Calculated properties

formula & space group & system & method & theoretical electronic band gap [eV] & experiment \\
\hline
bytízite (Cu$_3$SbSe$_3$) & - & at the r2SCAN geometry & G0W0@HSE06 & 1.50 & band gap = 0.95 eV (powder, 295 K, optical absorption edge) \\
iridarsenite (IrAs$_2$) & - & at the r2SCAN geometry & G0W0@PBE & 1.08 & optical gap = 1.0 eV (arsenopyrite type, powder, 298 K, approximate value, diffuse reflectance) \\
Ce$_2$LaO$_4$I & P4/mmm, tetragonal & - & HSE & 1.90 & - \\
NiMoAsO & Pmmn, orthorhombic & - & r²SCAN & 0.00 & - \\
C$_{13}$H$_9$N$_4$S$_3$ & P$\bar{1}$, triclinic & - & HSE & 1.06 & - \\
CrCe$_2$Rb$_3$S$_6$ & C2/m, monoclinic & - & HSE & 2.46 & - \\
Ga$_3$CuK$_2$Se$_6$ & C2/c, monoclinic & based on the r²SCAN-rVV10 crystal structure & G0W0@HSE06 & 3.07 & - \\
Sr2VN3 & C2/c & - & GW (G0W0@r2SCAN) & 2.54 & - \\
Li2CeScSe4 & P2/m & - & HSE & 2.22 & - \\
Cu(C$_4$H$_4$N$_2$)(SCN) & P2$_1$, monoclinic & - & GW (G0W0@r2SCAN) & 3.33 & - \\
CsTeF$_6$ & R$\bar{3}$m, rhombohedral & - & HSE & 1.61 & - \\
BeGeSb2 & I-42d & - & GW (G0W0@HSE06) & 0.72 & - \\